Simulation summary

crystal; space group; system; lab value; functional; remark; result
Sn3GeSi3; Cm; -; -; PBEsol; -; DOS within ~0.4 eV of EF 0.084 states/eV per atom
CdMnTi2O6; R3; -; -; PBE; -; largest local magnetic moment (spin contribution) 3.988 Bohr magnetons
Ga4PAs3; Pm; -; -; PBEsol; -; average volume per atom 22.0 Å3/atom
W2MoS6; -; sheet, +1% in-plane biaxial strain; -; rVV10; -; computed VBM–CBM gap 1.73 eV
Hf3Nb2Cr3N8; Pm; -; -; HSE06; -; net spin moment 0.44 μB/atom
KLaTi2O6; Pmm2; -; -; PBE; doubtful; electron effective mass m* 0.97 m_e
double perovskite strontium nickel molybdate; I4/m; +1% [100] uniaxial strain; unstrained Sr2NiMoO6 (I4/m): ordered moment = 1.92 μB (for Ni, 2 K, neutron powder diffraction); PBEsol; -; largest local magnetic moment (spin contribution) 1.545 Bohr magnetons
Ta2NbN3; P-6m2; -; -; MACE-MPA-0 (machine-learned potential); -; C44 120.3 GPa
WRh; P-6m2; -; -; SevenNet-0 (machine-learned potential); -; bulk modulus B0 301 GPa
Fe2BiAsO6; R3; ISPIN = 1; -; PBE+U; doubtful: it includes the strain energy of another functional's geometry; total energy with respect to the ferromagnetically initialised solution 1960 meV per Fe atom
ZrNbCl6; Fm-3m; -; -; PBE; -; "DOS within ~0.2 eV of EF 0.640 states/eV per atom; VRH shear modulus G 25.71 GPa; Young's modulus E in the Hill approximation 66.95 GPa; C11 138.9 GPa; C12 15.11 GPa; C44 12.92 GPa"
ordered Ga0.5Al0.5Sb; P3m1; -; -; PBE; -; average volume per atom 30.1 Å3/atom
HgAs2O6; P-31m; (0001) biaxial strain, ε = +1.5%; -; PET-OMat-S (machine-learned potential); -; "energy relative to the unstrained structure 5.670 meV/atom; average in-plane normal stress (+ tensile, − compressive) 4.939 GPa"
InB4AsSb4; R3m; -; -; MACE-MPA-0 (machine-learned potential); -; lowest optical-branch frequency at the BZ center (negative for an imaginary mode) 25.29 cm-1
manganese phosphorus trisulfide; C2/m; -; -; rev-vdW-DF2; -; average volume per atom 18.6 Å3/atom
Ga2AsSb; P3m1; -; -; MACE-MPA-0 (machine-learned potential); -; ΔHf -0.22 eV per atom